First-principles data

compound	symmetry	case	theory	remark	formation energy [eV/atom]	measured
Hg3Ir2Sc3	P-62m, hexagonal	-	r²SCAN	-	-0.67	-
SnNiCuAg	Pmmm, orthorhombic	-	rVV10	-	0.06	-
ordered In0.875Ga0.125P0.625As0.375	P3m1, trigonal	-	PET-OMat-S+D3(BJ) (machine-learned potential)	-	-0.18	-
W2V5	R-3m, rhombohedral	-	PET-MAD-S 1.6 (machine-learned potential)	-	-0.08	-
InSc2YN4	Cm, monoclinic	-	LDA	doubtful: it includes the strain energy of another functional's geometry	-1.63	-
SnP2O6F2	P-3	-	PBEsol+D3	doubtful: it includes the strain energy of another functional's geometry	-2.25	-
C6H12N4O8Ge	P-1, triclinic	-	HSE06+D3(BJ)	doubtful: the cell isn't fully relaxed	-0.34	-
SnSi5	C222	-	LDA	doubtful: it includes the strain energy of another functional's geometry	0.08	-
Nb6C3N	R3, rhombohedral	-	HSE06	doubtful: it includes the strain energy of another functional's geometry	-0.82	-
InAgSr	P-62m, hexagonal	-	PBEsol	-	-0.39	-
Bi2Sn2InTl	Cm, monoclinic	-	LDA	doubtful: it includes the strain energy of another functional's geometry	0.10	-
Pt2Si	I4/mmm	-	PBEsol	-	-0.75	formation enthalpy -190 kJ/mol (298.15 K, calorimetry)
Al3Rh	P63/mmc, hexagonal	-	r²SCAN	-	-0.70	-
Sr3GeH2	Cmcm, orthorhombic	-	PBEsol+D3(BJ)	doubtful: it includes the strain energy of another functional's geometry	-0.56	-
ordered Sc0.6In0.2Al0.2N	R3m, rhombohedral	-	r²SCAN	-	-1.54	-
Zn2LiSbSe4	I-42m, tetragonal	-	MACE-MPA-0 (machine-learned potential)	-	-0.60	-
SnMo2C	R3m, rhombohedral	-	vdW-DF3-opt2	doubtful: it includes the strain energy of another functional's geometry	0.00	-
AlPt2Cr	P4/mmm, tetragonal	-	MS2	doubtful: it includes the strain energy of another functional's geometry	-0.66	-
Al6PtCo5	Cmmm, orthorhombic	-	PBEsol	-	-0.67	-
C7H6N4Se	P-1	-	r2SCAN+rVV10	-	0.12	-
Ga3Cu3SiSe8	P-4, tetragonal	-	PBEsol	-	-0.44	-
Co5Pd4	I4/mmm, tetragonal	spins ferromagnetic	r²SCAN	-	-0.01	-
Ga2SeS	P-3m1	-	r2SCAN+D3(BJ)	-	-0.74	-
ZnPo	F-43m	-	LDA	-	0.04	-